zinc-blende gallium(III) arsenide (space group F-43m, #216), -3% equibiaxial strain in (111) | GW (G₀W₀@LDA) | calculated Eg 1.13 eV; vs experimental value: unstrained GaAs (ZnS type, F-43m): band gap 1.35 eV (298 K)
AgCuSn (space group F-43m, #216) | PET-OMat-S (machine-learned potential) | shear modulus (VRH average) 19.96 GPa | Hill-averaged Young's modulus 55.18 GPa | single-crystal elastic constant C11 102.3 GPa | single-crystal elastic constant C12 65.66 GPa | single-crystal elastic constant C44 21.13 GPa | Poisson's ratio (Hill) 0.382
HfTi3C4 (space group Pm-3m) | optB88-vdW (remark: doubtful: it includes the strain energy of another functional's geometry) | mixing energy relative to TiC and HfC in the Fm-3m structure 48.49 meV per atom
NbSiAs (space group P4/nmm) | r²SCAN | electronic DOS in a window of about ±0.2 eV centered on the Fermi energy 0.184 states/eV per atom | directionally averaged bare plasma frequency 2.141 eV | in-plane Drude plasma frequency 2.205 eV | free-carrier plasma energy in the c direction 2.007 eV | mean ρ0 × λ over crystal directions 50.79 10⁻¹⁶ Ω m² | (ρλ)_ab 46.97 10⁻¹⁶ Ω m²
AgNCO (space group R3m, #160) | GGA-PBE | calculated minimum direct band gap 1.844 eV
ordered Ta0.75Nb0.25C (space group P4/mmm, #123) | GGA-PBEsol | bulk modulus K 339 GPa
Zn3Au (space group Fm-3m, #225) | GGA-PBE | electronic DOS in a window of about ±0.2 eV centered on the Fermi energy 0.231 states/eV per atom | ⟨vF⟩ 13.73 10⁵ m/s
β-cristobalite silicon dioxide (space group I-42d, #122), -1% equibiaxial strain in (001) | DFT-LDA | electron band mass 0.55 m_e; vs experimental value: SiO2 (amorphous): electron mass 0.5 m_e (film, tunnelling effective mass, thermally grown thin oxide, Fowler-Nordheim tunnelling)
cubic cadmium(II) sulfide (space group F-43m, #216), +1.2% uniaxial strain parallel to [111] | GGA-PBEsol (remark: without LO-TO splitting) | ω_max(Γ) 233 cm⁻¹; vs experimental value: CdS (F-43m): highest zone-centre phonon 246 cm⁻¹ (film, 4.1 nm, 100 K, in situ resonant Raman)
orthorhombic OsB2 (space group Pmmn), +2.4% biaxial strain in the (010) plane | MACE-MPA-0 (machine-learned potential) | atomic volume 9.2 A^3/atom; vs experimental value: unstrained OsB2 (Pmmn): volume 9.14 Å³/atom (diffraction)
Ga4As3Sb (space group P3m1) | PET-OMAD-S (machine-learned potential) | atomic volume 24.1 A^3/atom
cubic trilithium antimonide, under an applied pressure of 3 GPa | GGA-PBEsol | bulk modulus K 45 GPa
ordered TaGe0.5Si1.5 (space group P4mm, #99), using the W2GeSi3 cell parameters | GGA-PBEsol | basal-plane resistivity due to electron-phonon scattering at room temperature 7.997 uOhm cm | e-ph resistivity at room temperature (I ∥ c) 10.08 uOhm cm | e-ph coupling constant 0.252 | electron mean free path (EMFP) at room temperature 15.13 nm; vs experimental value: unstrained TaGe0.5Si1.5 (alloy, P6222): resistivity 73 μΩ cm (298 K)
ordered In0.5Ga0.5N (space group R-3m, #166) | DFT-LDA | electron band mass 0.28 m_e
Ru3OsAl4 (space group Im-3m, #229) | LAK | E_form -0.69 eV/atom
hcp magnesium metal (space group P63/mmc, #194) | r²SCAN | atomic volume 22.4 A^3/atom; vs experimental value: volume 23.24 Å³/atom (diffraction)
cubic antiperovskite Ca3SnN | GGA-PBEsol (remark: doubtful) | e-ph coupling constant 0.378
zinc-blende ZnS (space group F-43m), at 10 GPa | GW (G₀W₀@PBE) | calculated minimum direct band gap 3.842 eV; vs experimental value: ZnS (sphalerite, F-43m): band gap 3.8 eV (p-type)
hexagonal niobium diboride | WC (remark: doubtful) | electronic DOS in a window of about ±0.4 eV centered on the Fermi energy 0.321 states/eV per atom
YAuO2 (space group P63/mmc) | GGA-PBEsol | atomic volume 16.2 A^3/atom
rutile stannic oxide (space group P42/mnm, #136), -0.5% equibiaxial strain in (001) | GGA-PBEsol | orientationally averaged effective hole mass (harmonic average) 1.388 m_e | shear modulus (VRH average) 88.57 GPa | Hill-averaged Young's modulus 231.4 GPa | single-crystal elastic constant C11 237.2 GPa | single-crystal elastic constant C12 172.1 GPa; vs experimental value: unstrained SnO2 (P42/mnm): shear modulus 98 GPa (polycrystal, 293 K), Young's modulus 263 GPa (298 K), C11 261.7 GPa (single crystal), C12 177.2 GPa (single crystal)
rock-salt silver(I) bromide (space group Fm-3m, #225) | r²SCAN | calculated Eg 1.25 eV; vs experimental value: band gap 2.5 eV (powder, UV-vis diffuse reflectance)
NaCl-type strontia | r2SCAN+D3(BJ) | E_form -3.08 eV/atom; vs experimental value: formation enthalpy -592 kJ/mol (298 K, Kubaschewski thermochemical tables)
Nb3VFe4Sb4 (space group P-43m, #215) | GGA-PBEsol (remark: doubtful) | static dielectric constant ε0 48.0
Ti3RuOs2 (space group P-3m1, #164) | PET-OMAD-S (machine-learned potential) | speed of sound (shear waves, polycrystal) 3.066 km/s | elastic-constant Debye temperature TD 419.4 K
normal spinel magnesium aluminum oxide, -4.5% equibiaxial strain in (001) | rigid-ion Morse (force field) | atomic volume 9.1 A^3/atom; vs experimental value: unstrained MgAl2O4 (Fd-3m): volume 9.45 Å³/atom (diffraction)
B2NAs (space group P-4m2, #115), +3% uniaxial strain parallel to [110] | GGA-PBE | ΔE vs. the undeformed cell 8.995 meV per atom | uniaxial normal stress (compression negative) 10.04 GPa
B1 calcium sulphide, -0.75% equibiaxial strain in (001) | GW (G₀W₀@PBE) | calculated Eg 3.99 eV; vs experimental value: unstrained CaS (NaCl type, Fm-3m): band gap 4.43 eV (single crystal, 2 K, indirect, X conduction band to Γ valence band)
caesium silver antimony chloride double perovskite (space group Fm-3m, #225), under an applied pressure of 2 GPa | GGA-PBEsol | calculated minimum direct band gap 2.232 eV
ordered Zr0.25Ti0.5Hf0.25N (space group P4mm, #99) | GGA-PBEsol (remark: without LO-TO splitting) | ω_max(Γ) 631 cm⁻¹
Li2F (space group P-3m1, #164) | r²SCAN | atomic volume 11.8 A^3/atom
ordered Ga0.5Sc0.5N (space group R3m, #160), using the GaAlN2 cell parameters | r²SCAN | calculated Eg 3.67 eV